| Formula | Symmetry | Case | Functional | Remark | E_form [eV atom⁻¹] | experiment |
|---|---|---|---|---|---|---|
| GaSc2InN4 | P4/mmm | - | r²SCAN | doubtful: it includes the strain energy of another functional's geometry | -1.0 | - |
| molybdenum tin selenide (MoSn2Se6) | R-3 | - | PET-OMat-S (machine-learned potential) | doubtful: it includes the strain energy of another functional's geometry | -0.3 | - |
| PtNi4Si10 | R-3m | - | revPBE | - | -0.3 | - |
| Ca2Bi2Se5 | P-3m1 | - | r2SCAN+rVV10 | doubtful: it includes the strain energy of another functional's geometry | -1.3 | - |
| Zr4CN3 | Pm-3m | - | GGA-PBE | - | -1.6 | - |
| titanium ditelluride | R3m | - | PET-OMat-S (machine-learned potential) | doubtful: it includes the strain energy of another functional's geometry | -0.6 | TiTe2 (P-3m1): formation enthalpy -50.9 kcal/mol |
| Ge3Si | R3m | - | PET-MAD-S 1.6 (machine-learned potential) | - | 0.0 | - |
| tantalum tungsten selenide (TaW3Se8) | Pmm2 | - | r²SCAN | doubtful: it includes the strain energy of another functional's geometry | -0.7 | - |
| Nb3S5Se | - | 2D form | GGA-PBE | doubtful: it includes the strain energy of another functional's geometry | -1.1 | - |
| indium gallium arsenide (In3GaAs4) | P-43m | - | r2SCAN+rVV10 | doubtful: it includes the strain energy of another functional's geometry | -0.3 | - |
| zinc germanium arsenide | R3m | - | GGA-PBE | - | -0.1 | ZnGeAs2 (I-42d): formation enthalpy -73.2 kJ/mol |
| scandium aluminum nitride (ScAlN2) | R-3m | - | GGA-PBE | - | -1.5 | - |
| intermetallic Sm2Mn2Pb | P4/mbm | - | GGA-PBE | - | 0.0 | - |
| intermetallic AuSn | Pm-3m | - | GGA-PBE | - | 0.0 | AuSn (P63/mmc): formation enthalpy -30.5 kJ/mol, or -0.158 eV per atom (at 273 K, by metal solution calorimetry) |
| silver telluride (AgTe) | Fm-3m | - | MACE-MPA-0 (machine-learned potential) | - | 0.0 | - |
| KAsCO | R3m | - | GGA-PBEsol | - | -0.4 | - |
| ZrNbC | P2/m | - | SCAN | doubtful: it includes the strain energy of another functional's geometry | -0.6 | - |
| calcium bismuth tantalum oxide (Ca2BiTaO6) | Pmm2 | - | vdW-DF-C09 | doubtful: it includes the strain energy of another functional's geometry | -2.6 | - |
| zirconium monochloride | F-43m | - | LDA | - | -0.5 | ZrCl (R-3m): formation enthalpy -63 kcal/mol, or -1.37 eV/atom (single crystal, 298.15 K) |
| In4SeS3 | Pm | - | LDA | - | -0.6 | - |
| intermetallic CoNi2Cu2 | R-3m | - | revPBE | - | 0.0 | - |
| titanium tantalum aluminum carbide (TiTa8AlC6) | P-6m2 | - | RPBE | doubtful: it includes the strain energy of another functional's geometry | -0.6 | - |
| TiOS | Cmmm | - | GGA-PBE | - | -2.0 | - |
| In2CaSbP | P63mc | - | LAK | doubtful: it includes the strain energy of another functional's geometry | -0.6 | - |